First-principles data

r²SCAN gives half-Heusler titanium cobalt antimonide a lowest optical-branch frequency at the BZ center (negative for an imaginary mode) of 237.0 1/cm.
r²SCAN predicts that YNb (space group No. 221) has an atomic volume of 23.6 Å^3/atom.
HSE06 predicts that Ba2FeMoSe6 (space group I4/m) (remark: doubtful) has a largest single-site spin moment (m_max) of 3.394 μ_B.
HSEsol predicts that naquite (iron monosilicide) (uniaxially strained by -3% along [001], zero transverse strain) (remark: doubtful: the step to a band edge, which was taken from another method's bands, may not hold here) has a calculated Eg^dir of 1.282 eV. Experiment gives unstrained FeSi (cubic FeSi (B20), P213) a smallest direct gap of 0.07 eV (single crystal, 7 K, spectroscopic ellipsometry).
GGA-PBEsol predicts that titanium(IV) oxide (space group No. 60) (in the unit cell of GeO2) has an average nearest-neighbor distance of 1.831 Å and a mean bond length between the Ti site and its 6 nearest neighbours of 1.911 Å.
GGA-PBEsol predicts that half-Heusler yttrium platinum bismuth (biaxially strained by -1.5% in the (111) plane) has a lowest optical-branch frequency at the BZ center (negative for an imaginary mode) of 115.5 1/cm.
CHGNet 0.3.0 (machine-learned potential) predicts that SrCaCu2O4 (space group No. 139) (biaxially strained by -1% in the (001) plane) has an atomic volume of 12.7 Å^3/atom.
GGA-PBE gives Ho2Hf3CrSb3 (space group No. 193) an a-axis length of 8.807 Å and a lattice constant c of 5.952 Å.